[r2SCAN] body-centered cubic Mo (110) surface, 15.5 Å film: vacuum work function = 4.6 eV; vs expt.: work function 4.95 eV ((110) face)
[MACE-MPA-0 (machine-learned potential)] Pb3HgSeTe3 (Amm2): shear modulus (VRH average) = 12.23 GPa, VRH-averaged elastic modulus E = 30.84 GPa, polycrystalline Poisson's ratio ν (Hill average) = 0.261, longitudinal acoustic velocity (polycrystalline average) = 2.225 km s⁻¹, S-wave velocity of the polycrystalline material = 1.265 km s⁻¹, Debye temperature (elastic) = 128.2 K
[PBE] MgZnO2 (P3m1), (11-20) surface, 4.9 Å film: specific surface energy = 1.1 J m⁻²
[Buckingham (force field)] brookite TiO2 (010) surface (Pbca), 13.9 Å film: specific surface energy = 2.2 J m⁻²; vs expt.: TiO2 (brookite, Pbca): mean surface energy 1 J/m² (calorimetry)
[EAM (force field)] L11 CoPt (10-10) surface (R-3m), 3.8 Å film: specific surface energy = 2.7 J m⁻²
[PET-OMat-S (machine-learned potential)] Fe2PdCo3Ni3 (P31m): shear modulus (VRH average) = 97.79 GPa, VRH-averaged elastic modulus E = 251.6 GPa, highest phonon frequency at q = 0 for the cell used in the calculation = 276.0 1/cm, alloy formation enthalpy from the P3m1 parent compounds FeCoNi and PdCoNi = -12.37 meV/atom
[rev-vdW-DF2] Janus PtSSe, two-dimensional (2D) nanosheet, 1 layer (remark: doubtful): E_vac − E_CBM = 5.0 eV
[optB86b-vdW] HfTiS3Se (P3m1), neutral vacancy on the S sublattice (site 2 of 3), 24-atom cell (remark: doubtful: the moment doesn't fit the electron count, so bands are partly filled on this k-mesh): net magnetic moment of the simulation cell (spin only) = 1.042 μ_B, max. atomic spin moment m_s = 0.164 μ_B
[PET-OMat-S (machine-learned potential)] Mn2P (10-10) surface (P-62m), 10.4 Å film: specific surface energy = 2.0 J m⁻²
[LDA] AlGaAs2 (010) surface (Cm), 6.0 Å film: specific surface energy = 0.8 J m⁻²
[PBE] Mg4P2Se (P4/mmm), neutral P vacancy, 28-atom cell, from the pure elements: formation energy E_f = 0.1 eV
[PBE] CsOs2O6 (I4_1/amd), Sr-on-Cs substitution, 1 in 4: near-Fermi-level density of states (DOS, window half-width ≈ 0.4 eV) = 0.575 states/eV per atom
[PBE] Sr2NF, (11-20) film, about 8 Å thick ({110} on the underlying cubic axes): lattice parameter a = 6.564 Å, lattice constant b = 6.611 Å, average nearest-neighbour interatomic distance = 2.445 Å, separation of the outermost nuclei along the surface normal = 5.597 Å
[SCAN] ScTiN2 (Pmmn), neutral Ti vacancy, 32-atom cell: near-Fermi-level density of states (DOS, window half-width ≈ 0.4 eV) = 0.191 states/eV per atom
[SevenNet-l3i5 (machine-learned potential)] In2Ga4PSb5 (Pm): shear modulus (VRH average) = 18.41 GPa, VRH-averaged elastic modulus E = 47.35 GPa, highest phonon frequency at q = 0 for the cell used in the calculation = 308.9 1/cm, polycrystalline Poisson's ratio ν (Hill average) = 0.286, H_V (empirical estimate) = 2.780 GPa, longitudinal acoustic velocity (polycrystalline average) = 3.412 km s⁻¹
[PBE] AuCuSnBi (11-20) surface (P3m1), 6.7 Å film: average nearest-neighbour interatomic distance = 2.707 Å, vertical distance between the film's topmost and bottommost nuclei = 4.706 Å, closest atom–atom distance = 2.642 Å
[PBEsol] Zr3Ge3N8 (R3), C-on-N substitution (next to 3 Ge), 1 in 16 (remark: doubtful): theoretical maximum gap around the Fermi energy = 0.654 eV
[PBEsol] Ag (0001) surface (R-3m), 7.3 Å film (remark: doubtful): near-Fermi-level density of states (DOS, window half-width ≈ 0.2 eV) = 0.309 states/eV per atom
[LDA] InGaS2 (R3m), two-dimensional (2D) nanosheet, 4 layers: m_e* = 0.20 m_0
[optB86b-vdW] PbSnSe2Te (R3m): near-Fermi-level density of states (DOS, window half-width ≈ 0.2 eV) = 0.382 states/eV per atom
[HSE06@PBE] Ga3P2As (11-20) surface (P3m1), 7.8 Å film: theoretical E_g = 1.8 eV
[BLYP] CuO (101) surface (P4_2/mmc), 10.1 Å film: specific surface energy = 0.6 J m⁻²
[AM05] SnSi2Ge3 (I-4m2), neutral Si interstitial, 54-atom cell, from the pure elements (remark: doubtful: it includes the strain energy of another functional's geometry): formation energy E_f = 2.7 eV
[PBE] La2SSe2 (P-6m2), neutral La vacancy (3-fold site), 35-atom cell: theoretical maximum gap around the Fermi energy = 1.380 eV, theoretical electronic gap between occupied and empty levels = 0.000 eV
[PBEsol] L12 TaCo3 (Pm-3m), (111) surface, 10.4 Å film: average nearest-neighbour interatomic distance = 2.489 Å, vertical distance between the film's topmost and bottommost nuclei = 8.179 Å, closest atom–atom distance = 2.474 Å
[PBEsol] cubic HgTe (110) surface (F-43m), 9.2 Å film: specific surface energy = 0.2 J m⁻²
[PBE] WSSe, neutral vacancy on the S sublattice in a sheet, 36-atom cell (remark: doubtful): E_vac − E_CBM = 3.7 eV
[LDA] MgV2O6 (110) surface (C2/m), 9.8 Å film: E_vac − E_CBM = 5.2 eV
[PBE] Sc3In2N5 (010) surface (Immm), 4.6 Å film: specific surface energy = 0.9 J m⁻²
[RPBE+D3] SiS2 (P42/nmc), sheet, 2 layers: theoretical direct band gap = 2.113 eV
[PBEsol] Nb6Fe7 (R-3m): enthalpy of formation = -0.2 eV/atom
[MACE-MPA-0 (machine-learned potential)] MgCdZn2O4 (Cm): lowest zone-center optical phonon frequency (negative if imaginary) = 66.60 1/cm